Calculated properties

AuCu2Sn (P3m1) by HSEsol+SOC → theoretical energy band gap 0.00 eV
AlGa2P2Sb (#8) by evGW@r2SCAN → theoretical energy band gap 1.73 eV
CuAu-ordered InCuS2, -1.5% (110) biaxial strain by HSE → theoretical energy band gap 1.17 eV [measured: unstrained InCuS2 (I-42d): band gap = 1.5 eV (optical absorption and thermoreflectance)]
Ca6TiO8 (Fm-3m) by HSE → theoretical energy band gap 5.20 eV
zinc-blende ZnTe, [110], [001] shear strain component = +0.75% by HSE → theoretical energy band gap 2.21 eV [measured: unstrained ZnTe (F-43m): band gap = 2.39 eV (2 K)]
Bi2RbNaS4 (#5) by GGA-PBEsol → theoretical energy band gap 1.29 eV
AlZnSiN3 (#4) by vdW-DF-cx → theoretical energy band gap 3.49 eV
MgTe (F-43m), +1.6% uniaxial strain along [001] by r²SCAN → theoretical energy band gap 3.06 eV [measured: unstrained MgTe (F-43m): band gap = 3.5 eV (quoted in the Experimental column of Table 1)]
Zn3WTi4 (#123) by HSE → theoretical energy band gap 0.00 eV
PtSeSO8 (#8), +1.6% biaxial strain parallel to (010), zero out-of-plane strain by HISS → theoretical energy band gap 4.55 eV
MgZnO2 (P4/mmm) by r2SCAN0 → theoretical energy band gap 4.67 eV [measured: MgZnO2 (alloy, P63mc): band gap = 4.5 eV (film)]
Bi2In3ScO4 (#38) by HSE → theoretical energy band gap 0.00 eV
AuCaAs (#186), lattice fixed to that of CaAuSb by HSE12 → theoretical energy band gap 0.00 eV
Fe3Co2 (#12), -1.2% (001) biaxial strain by N12 → theoretical energy band gap 0.00 eV
InZn2Hf3 (#123), uniaxial [001] strain of +1% by OFR2 → theoretical energy band gap 0.00 eV
HgAgSr2 (#38) by r²SCAN → theoretical energy band gap 0.00 eV